Calculated properties

Ag₂Cd₃Sn [C2/m, No. 12] by rSCAN → formation energy from the elements 0.05 eV per atom
Ga₄Al₃SbAs₆ [R3m, No. 160], strained +2.25% in shear between [11-20] and [0001] by hybrid DFT (HSE06) → average nearest-neighbor distance 2.469 Å, shortest As–neighbor distance in the first coordination shell 2.455 Å, longest As bond length in the first coordination shell 2.488 Å
USbTe [I4/mmm, No. 139] by HSE03 → net magnetic moment μ 0.90 μB/atom [experiment: USbTe (P4/nmm): saturation moment per atom = 0.64 μB (5 K, spontaneous moment from easy-axis magnetisation)]
TiNb₃C₄ [Pmm2, No. 25], lattice fixed to that of TiNb₃B₄ by hybrid DFT (HSE06) → calculated band gap E_g 0.00 eV
Pt₄BSi [C2/m, No. 12] by AM05 (remark: doubtful: it includes the strain energy of another functional's geometry) → formation energy from the elements -0.50 eV per atom
AlSBr [P2₁/m, No. 11] by rev-vdW-DF2 → shear modulus (VRH average) 7.96 GPa, VRH-averaged elastic modulus E 20.30 GPa, ν_VRH 0.274
Sn₅SiGe₆ [P3m1, No. 156], ε_biax = -1% in the (0001) plane by PET-OMAD-S (machine-learned potential) → strain energy 1.888 meV atom⁻¹, average in-plane normal stress (+ tensile, − compressive) -1.127 GPa
Ag₂Hg₂TiS₄ [I-42m, No. 121] by DFT (PBEsol) (remark: without LO-TO splitting) → highest optical phonon frequency at Γ 374 cm-1
Zr2IrNi3Si4 [P-4m2], -0.5% biaxial strain in the (001) plane by rVV10 → mean density of states in a window of roughly ±0.2 eV centred on E_F 0.414 states/eV per atom
Bi₂Si₃O₉ [P6₃/m, No. 176] by PET-OMAD-S (machine-learned potential) → average volume per atom 13.7 Å^3/atom
YIrP [P-6m2, No. 187] by vdW-DF3-opt1 → incompressibility 144 GPa
Sn₃Pb₂Si₃ [P3m1, No. 156] by hybrid DFT (HSE06) → calculated band gap E_g 0.00 eV
TiPtSe₂Te₂ [P3m1, No. 156], -3% axial strain in the [1-100] direction by r2SCAN+D3(BJ) → lattice parameter a 3.702 Å, lattice parameter c 12.15 Å, ρ 7.416 g/cc, average nearest-neighbor distance 2.586 Å, shortest Ti–neighbor distance in the first coordination shell 2.535 Å, longest Ti bond length in the first coordination shell 2.807 Å
FeB [P-6m2] by DFT (LDA) → mean density of states in a window of roughly ±0.2 eV centred on E_F 0.428 states/eV per atom, average Fermi velocity 3.710 10⁵ m/s
ZnIn2SnN4 [Pm] by PET-OMAD-S (machine-learned potential) → average volume per atom 14.5 Å^3/atom
In₆IrTeSe [P-62c, No. 190], lattice fixed to that of Sc₆IrTeSe by DFT (r2SCAN) → average nearest-neighbor distance 2.804 Å, average In-site bond length (first coordination sphere) 3.128 Å
La₂Ir₅PtCd [Cm, No. 8] by DFT (r2SCAN) → mean density of states in a window of roughly ±0.2 eV centred on E_F 0.825 states/eV per atom
Pt6Al8Si [R-3] by hybrid DFT (HSE06) → formation energy from the elements -1.09 eV per atom
CeRuSbO [P4/nmm, No. 129] by MACE-MPA-0 (machine-learned potential) (remark: without LO-TO splitting) → highest optical phonon frequency at Γ 317 cm-1
Ir4Mn [C2/m] by PBEsol+SOC → net magnetic moment μ 0.00 μB/atom
Ti₄RuCo₄Ni [P4/mmm, No. 123], ε_biax = +1.5% in the (001) plane by DFT (PBEsol) → average volume per atom 12.6 Å^3/atom
stannite-type Cu₂HgSnS₄, uniaxial ε_[100] = -4.5%, ε_⊥ = 0 by hybrid DFT (HSE06) → calculated band gap E_g 0.86 eV [experiment: unstrained Cu2HgSnS4 (I-42m): band gap = 0.9 eV (powder, diffuse reflectance)]
Mg2Pb2P3As [C2] by GLLB-SC → calculated minimum direct band gap 0.979 eV
Ti₂RhNiAg₂Al₂ [F222, No. 22] by DFT (r2SCAN) → mean density of states in a window of roughly ±0.4 eV centred on E_F 0.623 states/eV per atom, energy difference ΔE with respect to the P-4m2 ordered configuration 86.40 meV atom⁻¹
In₈As₇Sb [P-4m2, No. 115], ε_biax = +3.6% in the (001) plane by DFT (r2SCAN) → average volume per atom 30.2 Å^3/atom
MnGaAl₂ [I4/mmm, No. 139] by DFT (r2SCAN) → mean density of states in a window of roughly ±0.2 eV centred on E_F 0.299 states/eV per atom, average Fermi velocity 4.360 10⁵ m/s, DOS spin polarization near E_F 45.10 %, largest local spin magnetic moment μ_spin 2.369 μB, M_orb for the most magnetic atomic species 0.008 μB
NbV2Ge [Ama2] by PET-MAD-S 1.6 (machine-learned potential) (remark: without LO-TO splitting) → highest optical phonon frequency at Γ 295 cm-1
Ca₂CdZnSe₄ [I-42m, No. 121] by vdW-DF2 → formation energy from the elements -1.27 eV per atom
Ti₄B₂SnPb [P2/m, No. 10] by DFT (PBEsol) → formation energy from the elements -0.47 eV per atom
KLiSn4Cl10 [I422] by HSE06@PBE → calculated band gap E_g 3.75 eV
Mg₄Pt₃In [P4/mmm, No. 123] by DFT (LDA) → mean density of states in a window of roughly ±0.2 eV centred on E_F 0.300 states/eV per atom
Ta₄Al₂CN [P312, No. 149] by DFT (r2SCAN) → ρ 11.91 g/cc, average nearest-neighbor distance 2.345 Å, lattice parameter a 5.233 Å, lattice parameter c 14.18 Å